DFT results

We ran DFT (LDA) on As1 Sb1 Se1 Te2 [R3m] and found that its bulk elastic modulus is 42 GPa.

We ran MEAM (force field) on α′-FeCo and found that its bulk elastic modulus is 215 GPa. As measured, it has a bulk modulus of 188 GPa (300 K).